Computed values

## Zn3Hg3Se3Te2S (space group P31m), neutral Hg self-interstitial, 36-atom cell, μ_i = μ_i(pure element)
DFT-PBE results
formation energy: 1.54 eV

## AgInTe2 (space group R3m)
PET-OMAD-S (machine-learned potential) results
V/N: 33.3 Å^3/atom
lab value: AgInTe2 (I-42d): volume 33.02 Å³/atom (diffraction)